Calculated properties

compound; symmetry; system; method; remark; result; lab value
MgCu4In; F-43m; -; HSE06; -; DOS near E_F (about ±0.4 eV) 0.337 states/eV per atom; -
CsBH4; -; film, in (001) orientation,, ~14 Å thick, indexed on the ordered crystal's axes, outermost H replaced by Br; HISS; -; theoretical band gap E_g 0.00 eV; -
Ta2O5; Cmmm; -; AK13; -; "theoretical widest gap in the density of states around E_F 2.831 eV; theoretical HOMO-LUMO energy gap ΔE_HL 2.831 eV"; Ta2O5 (Amm2): band gap = 4.0 eV (powder, diffuse reflectance)
Ti2TaNbAl11Hg; P4/mmm; -; r2SCAN; -; "lattice parameter a 3.881 Å; lattice parameter c 17.24 Å"; -
Mg4Hf4Sb3As; Amm2; -; r2SCAN; -; bulk modulus B 77 GPa; -
Cr3Pt2Au3; Cmmm; -; r2SCAN; not the ground state; cell volume per atom 16.1 Å³ per atom; -
Ca6Sn2O; P-3m1; -; PBEsol; -; "G_Hill 28.47 GPa; VRH Young's modulus 69.35 GPa; C11 89.03 GPa; C12 21.26 GPa; C13 14.43 GPa; C33 90.73 GPa"; -
Ba2PrSbO6; R-3; neutral Pr vacancy, 40-atom cell, from the pure elements; PBEsol; doubtful; defect formation enthalpy ΔH_f 5.40 eV; -
FeRh2Se4; P-1; Au incorporated on the Fe sublattice, substituted fraction x = 1/4; PBEsol; doubtful: the moment doesn't fit the electron count, so bands are partly filled on this k-mesh; "DOS near E_F (about ±0.4 eV) 0.612 states/eV per atom; spin polarization near the Fermi level -0.58 %; net spin magnetic moment per cell 1.315 μ_B; largest single-site spin moment (m_max) 2.428 μ_B"; -
Mo2W3Al; Cm; -; r2SCAN; -; cell volume per atom 15.6 Å³ per atom; -
TiRhZn; P-3m1; -; r²SCAN+D3(BJ)-ATM; -; DOS near E_F (about ±0.4 eV) 0.522 states/eV per atom; -
MgH2OCl2; Pnma; (100) slab, 4.4 Å thin film; HSE06; -; "film thickness t from the outermost nuclear positions 5.298 Å; smallest interatomic separation 0.960 Å"; -
LaPdIn2; Cmcm; (001) surface, 7.5 Å film; r2SCAN; -; "mean nearest-neighbour distance 2.869 Å; film thickness t from the outermost nuclear positions 6.356 Å; smallest interatomic separation 2.790 Å"; -
Mo3VSe3Te5; P3m1; Ga incorporated on the Mo sublattice (site 2 of 3), substituted fraction x = 1/9; PET-OMat-S (machine-learned potential); doubtful: it includes the strain energy of another functional's geometry; energy of substitution 2.54 eV; -
PdCuGaO4; Imma; -; HSE06; -; "theoretical widest gap in the density of states around E_F 0.983 eV; theoretical HOMO-LUMO energy gap ΔE_HL 0.983 eV"; -
UPtSn; P-62m; (10-10) slab, 12.6 Å thin film; BLYP+SOC; -; electron work function 3.11 eV; -
Ni8Ga2Sb; C2/m; -; r2SCAN; -; smallest interatomic separation 2.410 Å; -
Sr2CaPd3Sb4; P-4m2; neutral Pd on the Sb site (site 2 of 3), 30-atom supercell; r2SCAN; -; "average outward displacement of the defect's nearest neighbors 0.089 Å; maximum change in position of a host atom 0.212 Å"; -
La3MnGaSe7; P63; P incorporated on the Se sublattice (site 2 of 3), substituted fraction x = 1/28; LDA; "not the ground state; doubtful: it includes the strain energy of another functional's geometry"; energy of substitution 1.97 eV; -
Ta3NbC; C2/m; (110) slab, 12.5 Å thin film; PET-OMat-S (machine-learned potential); -; surface energy 2.84 J/m²; -
CsCl-type RhAl; -; -; r2SCAN; -; lattice parameter a 2.977 Å; a = 2.99 Å (CsCl type)
Ag2CO3; P21/m; -; vdW-DF2; -; cell volume per atom 14.2 Å³ per atom; volume = 12.57 Å³/atom (diffraction)
IrCo3Ni; R3m; (11-20) slab, 6.4 Å thin film; PBEsol; -; electron work function 4.63 eV; -
Sc5PtAu4; P4/mmm; (101) slab, 9.9 Å thin film; HSE03; -; theoretical band gap E_g 0.00 eV; -